Computed values

r2SCAN+rVV10 run on SrYPt2 (Amm2) finished: density of states within about 0.2 eV of the Fermi level = 0.434 states/eV per atom, mean Fermi velocity = 5.165 10⁵ m/s
PBEsol run on MgLaNiSi2 (I-4m2) finished: density of states within about 0.2 eV of the Fermi level = 0.291 states/eV per atom, shear modulus (Hill average) = 64.01 GPa, Young's modulus (Hill average) = 158.2 GPa, elastic constant C11 = 163.9 GPa, elastic constant C12 = 72.71 GPa, elastic constant C13 = 63.14 GPa
r2SCAN+SOC run on ScAu2Ga4 (R-3m) finished: density of states within about 0.2 eV of the Fermi level = 0.270 states/eV per atom
HSE06 run on Ru4Zn2GaGe (P4/mmm) finished: density of states within about 0.2 eV of the Fermi level = 0.885 states/eV per atom
HSE12 run on InHgBi2P2 (Pm), on the lattice of InHgBi2As2 finished: density of states within about 0.2 eV of the Fermi level = 0.336 states/eV per atom
PBEsol run on β-tungsten monoboride (Cmcm), uniaxial [010] strain of -2.4% finished: density of states within about 0.2 eV of the Fermi level = 0.383 states/eV per atom, mean Fermi velocity = 6.839 10⁵ m/s, energy relative to the unstrained cell = 7.878 meV/atom, uniaxial stress, positive in tension = -10.72 GPa
r²SCAN run on Mo3Co3Al2 (R32), pressurized to 8 GPa finished: density of states within about 0.2 eV of the Fermi level = 0.817 states/eV per atom
PBEsol run on InCuSb2 (Cmmm) finished: density of states within about 0.2 eV of the Fermi level = 0.453 states/eV per atom, Drude plasma energy (mean over directions) = 6.817 eV, resistivity times mean free path, ρλ (mean over directions) = 10.94 10⁻¹⁶ Ω m²
MN15-L run on HfO (P-62m) finished: density of states within about 0.2 eV of the Fermi level = 0.021 states/eV per atom
rMS-RPBEl run on PtAs (P-3m1) finished: density of states within about 0.2 eV of the Fermi level = 0.351 states/eV per atom, mean Fermi velocity = 9.227 10⁵ m/s
r2SCAN+rVV10 run on Co2NiAl3 (C2/m), ε_biax = -3% in the (001) plane finished: density of states within about 0.2 eV of the Fermi level = 0.381 states/eV per atom, energy relative to the unstrained cell = 19.84 meV/atom, mean in-plane stress, positive in tension = -9.344 GPa
LDA run on Heusler MnCo2Si (Fm-3m), +0.5% biaxial strain in the (001) plane finished: density of states within about 0.2 eV of the Fermi level = 0.353 states/eV per atom, mean Fermi velocity = 4.522 10⁵ m/s, spin polarisation near the Fermi level = 74.49 %, largest spin moment on one atom = 2.820 μB [measured: unstrained MnCo2Si (Heusler, Fm-3m): ordered moment 3.57 μB (for Mn)]
BEEF-vdW run on ScPdAg (I4mm), fixed ScAuAg cell finished: density of states within about 0.2 eV of the Fermi level = 0.632 states/eV per atom, mean Fermi velocity = 4.016 10⁵ m/s
HSE06 run on ScAu2Sn (P4/mmm) finished: density of states within about 0.2 eV of the Fermi level = 0.473 states/eV per atom, mean Fermi velocity = 7.140 10⁵ m/s, shear modulus (Hill average) = 34.18 GPa, Young's modulus (Hill average) = 92.53 GPa, elastic constant C11 = 146.7 GPa, elastic constant C12 = 79.92 GPa
mBEEF run on CuPdZnGa (F-43m) finished: density of states within about 0.2 eV of the Fermi level = 0.264 states/eV per atom, mean Fermi velocity = 12.18 10⁵ m/s
rVV10 run on Pt3Se4Te2 (P-3m1) finished: density of states within about 0.2 eV of the Fermi level = 0.365 states/eV per atom, shear modulus (Hill average) = 27.13 GPa, Young's modulus (Hill average) = 69.33 GPa, elastic constant C11 = 144.8 GPa, elastic constant C12 = 50.05 GPa, elastic constant C13 = 36.00 GPa
BLYP run on W2HfSi2C5 (P3m1) finished: density of states within about 0.2 eV of the Fermi level = 0.556 states/eV per atom
HSE06 run on Ta3NbRe2 (P4/mmm) finished: density of states within about 0.2 eV of the Fermi level = 0.352 states/eV per atom, shear modulus (Hill average) = 128.3 GPa, Young's modulus (Hill average) = 330.0 GPa, elastic constant C11 = 462.0 GPa, elastic constant C12 = 180.7 GPa, elastic constant C13 = 161.8 GPa
r2SCAN+SOC run on CaMn2P2 (P-3m1), uniaxial [0001] strain of -0.75% finished: density of states within about 0.2 eV of the Fermi level = 0.653 states/eV per atom, largest spin moment on one atom = 3.012 μB, largest orbital moment on one atom, in size = 0.006 μB [measured: unstrained CaMn2P2 (P-3m1): ordered moment 4.2 μB (single crystal, for Mn, 6 K, single-crystal neutron diffraction)]
HSE06 run on SrZn2 (P4/nmm) finished: density of states within about 0.2 eV of the Fermi level = 0.546 states/eV per atom
OFR2 run on Sc2SiGe (Amm2), +3.38% shear strain between [010] and [001] finished: density of states within about 0.2 eV of the Fermi level = 0.499 states/eV per atom, mean Fermi velocity = 4.437 10⁵ m/s, energy relative to the unstrained cell = 4.083 meV/atom, shear stress = 2.091 GPa
PBEsol run on La2Cu4Zn2GaSn (C222) finished: density of states within about 0.2 eV of the Fermi level = 0.638 states/eV per atom
AM05 run on IrIn6 (P4/mmm), ε_biax = +3% in the (110) plane finished: density of states within about 0.2 eV of the Fermi level = 0.487 states/eV per atom
HSE06 run on Zr2CoNi (P2_1/m), pressurized to 8 GPa finished: density of states within about 0.2 eV of the Fermi level = 0.591 states/eV per atom
PBEsol run on NbTa4Mo (P3m1) finished: density of states within about 0.2 eV of the Fermi level = 1.111 states/eV per atom, shear modulus (Hill average) = 65.36 GPa, Young's modulus (Hill average) = 178.0 GPa, elastic constant C11 = 295.3 GPa, elastic constant C12 = 175.2 GPa, elastic constant C13 = 173.2 GPa
HISS run on Fe2Co (I4/mmm), pressurized to 16 GPa finished: density of states within about 0.2 eV of the Fermi level = 0.238 states/eV per atom, spin polarisation near the Fermi level = -13.25 %, largest spin moment on one atom = 3.179 μB
optB88-vdW run on ZrTa3C4 (Pm-3m) finished: density of states within about 0.2 eV of the Fermi level = 0.295 states/eV per atom
LDA run on Sr2Mg2PdPtSi4 (C222) finished: density of states within about 0.2 eV of the Fermi level = 0.313 states/eV per atom
MN15-L run on GaAlNP (R3m) finished: density of states within about 0.2 eV of the Fermi level = 0.047 states/eV per atom
PBEsol run on NaBaZr2O6 (P4/mmm), fixed NaBaNb2O6 cell finished: density of states within about 0.2 eV of the Fermi level = 0.707 states/eV per atom
AM05 run on MgYScIn (F-43m) finished: density of states within about 0.2 eV of the Fermi level = 0.779 states/eV per atom, mean Fermi velocity = 2.594 10⁵ m/s
LDA+SOC run on PtRh5 (P-62m) finished: density of states within about 0.2 eV of the Fermi level = 1.781 states/eV per atom